NbO2 (I41/amd), +0.5% uniaxial strain along [110]
functional: DFT-PBEsol
cell volume per atom: 11.6 Å³ per atom
lab value: unstrained NbO2 (I41/a): volume 11.72 Å³/atom (diffraction)